PBE+D3(BJ) predicts that a Sn-for-Ga substitution (Sn_{Ga}) (site 2 of 4) in ordered GaSe0.75S0.25 (P3m1, no. 156) (substitution level 1/16) has a cell length a of 3.758 Å, a unit-cell edge length c of 15.78 Å, a mean dopant-site bond length (CN = 4) of 2.639 Å and a volume change per atom of 0.645 %. LDA gives Sb substituting for Ge (next to 6 Te) in SnGe2SeTe2 (P3m1) (1 in 8) a cell length a of 4.147 Å, a unit-cell edge length c of 10.45 Å, a mean dopant-site bond length (CN = 6) of 3.037 Å and a volume change per atom of 1.124 %. PBE predicts that a C-for-N substitution (C_{N}) in WC-type NbN (P-6m2, no. 187) (doped with 5.56% carbon and biaxially strained by -0.5% in the (0001) plane) has a cell length a of 2.945 Å, a unit-cell edge length c of 2.887 Å, a mean dopant-site bond length (CN = 6) of 2.229 Å and a volume change per atom of -0.051 %. PBE gives a sheet of ordered Sn2.5Ge2.5H2 a cell length a of 4.388 Å, a b-axis lattice constant of 6.206 Å and a vertical height h between the lowest and highest atoms of 11.53 Å. PBE+D3(BJ) gives Pb substituting for In in InGaSe2 (R3m) (1 in 7) a cell length a of 3.915 Å, a unit-cell edge length c of 24.43 Å, a mean dopant-site bond length (CN = 4) of 2.800 Å and a volume change per atom of 1.413 %. PBE gives a Sn-for-vanadium substitution (Sn_{V}) (site 2 of 2) in a sheet of MoV2O8 (substitution level 1/6) a cell length a of 3.693 Å, a b-axis lattice constant of 18.61 Å, a vertical height h between the lowest and highest atoms of 5.119 Å, a mean dopant-site bond length (CN = 5) of 2.027 Å and an areal strain based on area per atom of 1.336 %. r2SCAN gives NiTiGeSi (Pmn21, no. 31) a cell length a of 3.824 Å, a b-axis lattice constant of 5.642 Å, a unit-cell edge length c of 5.048 Å, a calculated density of 6.320 g/cm³, a ⟨d_NN⟩ of 2.415 Å and a shortest interatomic distance d_min of 2.328 Å. PBE gives Cd substituting for Al in a sheet of AlCl3 (1 in 8) a cell length a of 6.107 Å, a vertical height h between the lowest and highest atoms of 2.858 Å, a mean dopant-site bond length (CN = 6) of 2.598 Å and an areal strain based on area per atom of 2.854 %. r2SCAN gives a Ni-for-Co substitution (Ni_{Co}) (site 1 of 2) in orthorhombic Co2Si (substitution level 1/16) a cell length a of 4.859 Å, a b-axis lattice constant of 3.703 Å, a unit-cell edge length c of 6.976 Å, a mean dopant-site bond length (CN = 13) of 2.509 Å and a volume change per atom of 0.230 %. PBE+D3(BJ) gives WMoSe4 (C2/m) a cell length a of 26.13 Å, a b-axis lattice constant of 3.280 Å, a unit-cell edge length c of 5.682 Å, a calculated density of 8.322 g/cm³, a ⟨d_NN⟩ of 2.531 Å and a β (conventional cell) of 102.6 deg. PBEsol predicts that TaInS2Se2 (P21/c, no. 14) has a cell length a of 6.306 Å, a b-axis lattice constant of 6.344 Å, a unit-cell edge length c of 6.376 Å, a calculated density of 6.778 g/cm³, a ⟨d_NN⟩ of 2.484 Å and a β (conventional cell) of 95.85 deg. PBEsol predicts that MgCu2SiSe4 (Pmn21) has a cell length a of 7.939 Å, a b-axis lattice constant of 6.731 Å, a unit-cell edge length c of 6.478 Å, a calculated density of 4.752 g/cm³, a ⟨d_NN⟩ of 2.355 Å and a mean Mg–neighbor distance (4 nearest neighbors) of 2.590 Å. Experimentally, it has a = 7.953, b = 6.797, c = 6.507 Å (single crystal, 293 K, single-crystal X-ray diffraction, on the paper's own axes) and a density of 4.676 g/cm³ (orthorhombic, single crystal, calculated from X-ray cell). PBE gives OsPtLi2O6 (R-3, no. 148) a cell length a of 5.137 Å and a unit-cell edge length c of 13.35 Å. r2SCAN gives a N-for-O substitution (N_{O}) (2-fold site) in kalsilite (AlKSiO4) (P63, no. 173) (4.17% N substitution) a cell length a of 5.155 Å, a unit-cell edge length c of 8.834 Å, a mean dopant-site bond length (CN = 2) of 1.760 Å and a volume change per atom of 0.753 %. PBE predicts that an O-for-N substitution (O_{N}) (next to 2 Ge and 1 Si) in ordered Ge1.5Si1.5N4 (P-6, no. 174) (substitution level 1/16) has a cell length a of 7.953 Å, a unit-cell edge length c of 3.027 Å, a mean dopant-site bond length (CN = 3) of 1.895 Å and a volume change per atom of 1.506 %. PBE gives a Pt-for-Pd substitution (Pt_{Pd}) in NiPdCoFe3 (Amm2, no. 38) (16.7% Pt substitution) a cell length a of 3.604 Å, a b-axis lattice constant of 3.718 Å, a unit-cell edge length c of 10.95 Å, a mean dopant-site bond length (CN = 12) of 2.612 Å and a volume change per atom of 0.098 %. r2SCAN predicts that a Bi-for-Zr substitution (Bi_{Zr}) in Ti2ZrN3 (P-3m1, no. 164) (substitution level 1/4) has a cell length a of 3.122 Å, a unit-cell edge length c of 7.627 Å, a mean dopant-site bond length (CN = 6) of 2.368 Å and a volume change per atom of 3.339 %. PBEsol predicts that Ti substituting for Zr in ZrNi4Zn (F-43m) (1 in 4) has a cell length a of 6.650 Å, a mean dopant-site bond length (CN = 16) of 2.753 Å and a volume change per atom of -1.395 %. PBE predicts that Ga5AlN6 (Cm) has a cell length a of 16.64 Å, a b-axis lattice constant of 3.203 Å, a unit-cell edge length c of 5.211 Å and a β (conventional cell) of 90.03 deg. LDA predicts that a (111) film of Ag2O (~8 Å thick) has a cell length a of 6.561 Å, a ⟨d_NN⟩ of 2.021 Å and a vertical height h between the lowest and highest atoms of 6.677 Å. PBE predicts that Ga substituting for Si in SnSiO4 (Cmmm) (25% Ga) has a cell length a of 6.417 Å, a b-axis lattice constant of 6.540 Å, a unit-cell edge length c of 3.019 Å, a mean dopant-site bond length (CN = 6) of 2.017 Å and a volume change per atom of 3.530 %. rVV10 predicts that an As-for-Te substitution (As_{Te}) (site 3 of 7) in GeSc2Sb2Te7 (P3m1, no. 156) (substitution level 1/21) has a cell length a of 4.252 Å, a unit-cell edge length c of 23.78 Å, a mean dopant-site bond length (CN = 3) of 2.680 Å and a volume change per atom of -1.794 %. LDA gives B2AsSb (R3m) a cell length a of 3.519 Å and a unit-cell edge length c of 17.27 Å. PBEsol predicts that YCsO2 (P63/mmc, no. 194) has a cell length a of 3.506 Å and a unit-cell edge length c of 13.49 Å.